Computed values

rhombohedral O6SnTiY2 (space group R32, #155) by PW91 -> orientationally averaged effective hole mass (harmonic average) 2.873 mₑ
tetragonal Ba2O6SnTi (space group P4/mmm, #123), +1% biaxial strain in the (001) plane by DFT-r2SCAN -> strain energy per atom 2.416 meV/atom, average in-plane stress (σxx + σyy)/2 (tensile > 0) 3.171 GPa
Li8SiGeO8 (space group Amm2) by DFT-PBE -> me* 0.64 mₑ
tetragonal BiCuOTe (space group P4/nmm, #129), -1.5% uniaxial strain along [001] by DFT-PBE -> atomic volume 19.9 Å^3/atom
trigonal Cu2MgO3 (space group P3m1, #156) by PET-OMat-S (machine-learned potential) -> atomic volume 11.8 Å^3/atom [experimental value: Cu2MgO3 (Pmmn): volume 9.94 Å³/atom (diffraction)]
rhombohedral Li2Rh4ScV (space group R-3m, #166) by DFT-PBEsol -> electronic density of states near the Fermi level (within about 0.2 eV) 0.603 states/eV per atom
WC-type NNb (space group P-6m2, #187), -0.5% uniaxial strain along [0001] by DFT-PBE -> minimum optical phonon frequency ω_min at the Γ point (imaginary modes negative) 513.6 1/cm
orthorhombic F7HSr3Zn (space group Amm2, #38) by SevenNet-0 (machine-learned potential) -> ΔEf -3.04 eV per atom
hexagonal S4VZr (space group P-6m2, #187) by DFT (LDA) (remark: doubtful) -> electronic density of states near the Fermi level (within about 0.2 eV) 0.509 states/eV per atom, DOS spin polarization near EF -35.33 %
cubic F6SiTl2 (space group Fm-3m, #225) by DFT-PBEsol -> me* 0.53 mₑ
CdTe, +2% biaxial strain in the (111) plane, other dimensions held by bond-order (force field) -> strain energy per atom 7.137 meV/atom, average in-plane stress (σxx + σyy)/2 (tensile > 0) 1.611 GPa
NaScW2O8 (space group I-4) by PET-MAD-S 1.6 (machine-learned potential) -> bulk modulus K 98 GPa
rhombohedral C5Ti8 (space group R-3m, #166) by revPBE -> electronic density of states near the Fermi level (within about 0.4 eV) 0.515 states/eV per atom
S4SnTi, nanosheet by HSEsol -> conduction band minimum below the vacuum level 6.27 eV
anatase-type O2Sn, +2.4% biaxial strain in the (001) plane, other dimensions held by HSE06@PBE -> calculated band gap 2.83 eV [experimental value: unstrained O2Sn (rutile, P42/mnm): band gap 3.7 eV]
Dy2Hf2O7 pyrochlore, +1.5% uniaxial strain along [110], other dimensions held by DFT-PBEsol -> net spin moment 0.91 μB per atom